According to vdW-DF2, orthorhombic CsH2AsO4 has an average electron effective mass of 0.46 m_e.

According to HSE06, Ag2HgSiS3Te (Cm) has a theoretical band-gap energy of 1.2 eV.

According to vdW-DF2, In4Se3S (P2/m) has an average electron effective mass of 0.09 m_e.

At the PBEsol level, As replacing Si (As_Si) in linzhiite (FeSi2) (1 out of 16) shows a mean density of states in a window of roughly ±0.4 eV centred on E_F of 0.475 states/eV per atom, a spin polarisation in the vicinity of the Fermi level of 8.69 % and a maximum local spin moment of 0.099 μ_B.

At the r2SCAN+SOC level, Y replacing Sn (Y_Sn) in kesterite Cu2ZnSnSe4 (1 out of 4) (remark: doubtful: it includes the strain energy of another functional's geometry) shows a substitution energy E_sub of -2.9 eV.

At the r2SCAN+D3(BJ)-ATM+SOC level, Ga replacing Si (Ga_Si) (site 2 of 2) in Ti5Si4 (P4_12_12) (1 out of 16) shows a mean density of states in a window of roughly ±0.4 eV centred on E_F of 0.618 states/eV per atom.

According to PBEsol, Sc2HfGa (P4/mmm) has a volume per atom of 20 Å3/atom.

According to PBEsol, a neutral vacancy on the Co sublattice (V_Co) in Heusler HfCo2Al (32-atom supercell, referenced to the pure elements) has a formation enthalpy of 0.9 eV.

At the r2SCAN+D4 level, zinc incorporated on the boron sublattice (site 4 of 4) in monoclinic B3Si (C2/m) (1 in 48) shows a substitution energy E_sub of 3.6 eV.

At the HSE06 level, a (001)-oriented film of Hf2PtAu (thickness t ≈ 13 Å (ordered-cell indices), Ti substitution at the outermost Hf sites) (remark: doubtful) shows a workfunction of 3.7 eV.

According to SevenNet-0 (machine-learned potential), the TaTi2C3(11-20) surface (P-3m1) (9.2-Å-thick slab) has a surface formation energy of 3.2 J m-2.

At the r2SCAN level, a neutral Ga vacancy (site 4 of 4) in Ga2AlN3 (Pm) (48-atom cell) shows a total spin magnetic moment of the cell of 3 μ_B and a maximum local spin moment of 0.571 μ_B.

According to vdW-DF, a neutral vacancy on the Sc sublattice (V_Sc) (next to 1 Ni, 6 Sc and 7 Zn) in Sc6NiZn5 (Cmmm) (36-atom supercell, referenced to the pure elements) (remark: doubtful: it includes the strain energy of another functional's geometry) has a formation enthalpy of 1.6 eV.

At the HLE17 level, a neutral vacancy on the B sublattice (V_B) in BSiPN4 (R3) (56-atom supercell) shows a total spin magnetic moment of the cell of 2.991 μ_B and a maximum local spin moment of 0.580 μ_B.

At the HSE06 level, the (101) surface of Mn4FeNi5 (P4/mmm) (10.7 Å film) (remark: doubtful) shows a spin polarisation in the vicinity of the Fermi level of 26.76 %.

According to WC, Se replacing vanadium (Se_V) in zircon-type ScVO4 (I4_1/amd) (1 out of 6) has a theoretical max. energy gap near E_F of 2.113 eV and a theoretical E_LUMO − E_HOMO of 0.000 eV. Experiment gives undoped ScVO4 (I41/amd) an optical gap of 3.49 eV (77 K, lowest band of the luminescence excitation spectrum).

According to PBEsol, Rb3KZnP2 (R3m) has an average electron effective mass of 0.26 m_e.

At the HSE06+D3(BJ) level, a sheet of PtV2Te6 (C2/m) (1 layer) shows a magnetic moment of 0.4 μB/atom.

According to AM05, Se replacing Br (Se_Br) in a sheet of CaOBr (1 out of 8) (remark: doubtful) has a workfunction of 6.7 eV.

At the HSE06@PBE level, the (100) surface of Zn2Sn2GeO8 (C2/m) (15.6 Å film) shows a theoretical minimum vertical band gap of 3.624 eV.

According to HSE06, neutral antisite Co on the Sc sublattice (Co_Sc) in Sc3Co2In4 (P-6) (27-atom supercell, referenced to the pure elements) (remark: doubtful: it includes the strain energy of another functional's geometry) has a formation enthalpy of 1.5 eV.

At the HISS level, the In2Al3P4Sb(010) surface (Cm) (6.1-Å-thick slab) shows a conduction band minimum below the vacuum level of 4.7 eV.

At the PBEsol level, Cl replacing S (Cl_S) (site 2 of 2) in ZnIn2S2Se2 (P1) (1 out of 10) shows a substitution energy E_sub of 0.6 eV.

According to PBEsol, a neutral Na interstitial in Cs2NaFeBr6 (I4/mmm) (30-atom cell, from the pure elements) (remark: not the ground state) has a formation enthalpy of -1.8 eV.

At the PBEsol level, a (110) film of Ag3Al7 (about 12 Å thick ({551} on the underlying cubic axes), with Sn for the outermost Al) shows a mean nearest-neighbor separation of 2.765 Å, a geometric thickness (center to center of the outermost atoms) of 12.36 Å and a separation between a replacement atom and the closest atom in the rest of the thin film of 2.898 Å.

At the PBEsol level, a neutral vacancy on the C sublattice (V_C) (site 8 of 8) in W3Si5C8 (Pm) (64-atom supercell, referenced to the pure elements) shows a formation enthalpy of 1.1 eV.

According to PBEsol+DMFT, Ti2Cr2GaS8 (Imm2) has a largest paramagnetic-state d-shell local moment at long times of 3.002 μ_B and a largest instantaneous d-shell magnetic moment of 3.250 μ_B.

According to r2SCAN+rVV10, C replacing Se (C_Se) in alpha-GeSe (Pnma) (1 out of 16) has an a-axis lattice constant of 10.89 Å, a unit-cell parameter b of 3.739 Å, a lattice parameter c of 4.632 Å, a doped-site bond distance d_avg, averaged over the 3 nearest neighbours of 1.945 Å and a lattice volume change on a per-atom basis of -0.907 %.

According to r2SCAN, a neutral As interstitial in Ca8As5P (I-4) (28-atom cell) has a largest host-atom relaxation distance of 0.376 Å.

At the HSE06 level, Nb replacing Zr (Nb_Zr) in Zr4CoAg (P4/mcc) (1 out of 16) shows a theoretical E_LUMO − E_HOMO of 0.000 eV.

At the PBEsol level, the Ti3WAl2C2(11-20) surface (P3m1) (4.5-Å-thick slab) shows a surface formation energy of 2.8 J m-2.

At the r2SCAN level, Ti4InSnC2 (P-6m2) shows a mean density of states in a window of roughly ±0.4 eV centred on E_F of 0.404 states/eV per atom.